According to GW (G₀W₀@PBEsol), WMoS2Se2 (No. 156) (+1% (0001) biaxial strain) has a calculated electronic band gap of 1.1 eV. In the lab, WMoS2Se2 (alloy, P63/mmc) shows an optical gap of 1.74 eV (nanostructure, UV-Vis absorbance). According to PBE+D3, β-indium monoselenide (+1.6% (0001) biaxial strain) has a calculated electronic band gap of 0.0 eV. Measurements on InSe (P63/mmc) find a band gap of 1.34 eV (as the energy of the lowest free exciton, at 17 K, by optical absorption, on a single crystal).